* Ba<sub>2</sub>LaO<sub>6</sub>Ta (space group R-3, rhombohedral): GGA-PBEsol V/N 15.9 Å3/atom
* wurtzite aluminum nitride, at 5 GPa: PET-OMAD-S (machine-learned potential) V/N 10.2 Å3/atom [measured: AlN (P63mc) at ambient pressure: volume = 10.43 Å³/atom (diffraction)]
* IrO<sub>2</sub> (iridium oxide) (space group P4<sub>2</sub>/mnm, tetragonal), -2.4% biaxial strain in the (001) plane: SevenNet-0 (machine-learned potential) V/N 10.7 Å3/atom [measured: unstrained IrO2 (P42/mnm): volume = 10.68 Å³/atom (diffraction)]
* ordered W<sub>0.75</sub>Mo<sub>0.25</sub> (space group P4/mmm, tetragonal): EAM (force field) V/N 15.9 Å3/atom
* HfScB4 (space group Pmmm): GGA-PBEsol V/N 9.8 Å3/atom
* A15 Nb<sub>3</sub>Sb: revPBE V/N 18.7 Å3/atom [measured: volume = 18.19 Å³/atom (diffraction)]
* CaF<sub>4</sub>K<sub>2</sub> (space group I4/mmm, tetragonal): SevenNet-l3i5 (machine-learned potential) V/N 19.3 Å3/atom
* ordered NbZr<sub>0.5</sub>Ti<sub>0.5</sub>N<sub>2</sub> (space group P4mm, tetragonal): GGA-PBEsol V/N 10.6 Å3/atom
* COTi<sub>2</sub> (space group R-3m, rhombohedral): GGA-PBEsol V/N 9.8 Å3/atom
* YNi<sub>2</sub>B<sub>2</sub>C (yttrium nickel borocarbide) (space group I4/mmm, tetragonal): GGA-PBEsol V/N 10.6 Å3/atom
* wurtzite zinc sulfide (space group P6<sub>3</sub>mc, hexagonal): GGA-PBEsol V/N 19.3 Å3/atom [measured: volume = 19.81 Å³/atom (diffraction)]
* WC-type niobium nitride (space group P-6m2, hexagonal), +1% biaxial strain in the (11-20) plane: GGA-PBEsol V/N 10.8 Å3/atom [measured: unstrained NbN (P-6m2): volume = 10.44 Å³/atom (diffraction)]
* Ca3AsCl3 (space group Pm-3m): PET-MAD-S 1.6 (machine-learned potential) V/N 27.1 Å3/atom
* ordered AlAs<sub>0.5</sub>P<sub>0.5</sub> (space group P-4m2, tetragonal): LDA V/N 21.2 Å3/atom
* Heusler ScPd2Sn (space group Fm-3m): r²SCAN V/N 17.6 Å3/atom [measured: volume = 17.19 Å³/atom (diffraction)]
* AsCHfTi (space group P4/mmm, tetragonal): r²SCAN V/N 15.4 Å3/atom